Calculated properties

## InAl₂PAs₂ in No. 44, P = 0.5 GPa
GFN1-xTB (tight binding) results
V/N: 22.7 Å³/atom

## intermetallic ScZrAl₄ in No. 216
r2SCAN meta-GGA results
remark: without LO-TO splitting
ω_max(Γ): 484 cm⁻¹

## cesium lithium scandium chloride Cs₂LiScCl₆ in No. 225, P = 1 GPa
SCAN+rVV10 results
theoretical minimum direct energy gap: 4.290 eV

## Li₂SiSe₃ in No. 9
r2SCAN meta-GGA results
density ρ: 3.367 g cm⁻³
average nearest-neighbor distance ⟨d_NN⟩: 2.339 angstrom
lattice parameter along the a axis: 6.829 angstrom
unit-cell parameter b: 12.54 angstrom
unit cell dimension c: 6.605 angstrom
lattice angle β of the conventional cell: 103.4 °

## CaSn2 in P-3m1, +4.5% uniaxial strain along [11-20]
DFT (PBEsol) results
V/N: 29.5 Å³/atom

## strontium calcium sulfide Sr₄CaS₅ in No. 139
PET-MAD-S 1.6 (machine-learned potential) results
remark: without LO-TO splitting
ω_max(Γ): 299 cm⁻¹

## platinum telluride PtTe₂ in No. 164
DFT (PBEsol) results
lattice parameter along the a axis: 4.042 angstrom
unit cell dimension c: 5.148 angstrom
density ρ: 10.27 g cm⁻³
average nearest-neighbor distance ⟨d_NN⟩: 2.695 angstrom
average bond length from Pt to its 6 closest atoms: 2.695 angstrom
measured: a = 4.025, c = 5.224 Å (trigonal 1T (CdI2 type), single crystal, X-ray diffraction), density = 10.16 g/cm³ (moncheite)

## hafnium sulfide Hf₂S in No. 194
HSE03 results
remark: without LO-TO splitting
ω_max(Γ): 323 cm⁻¹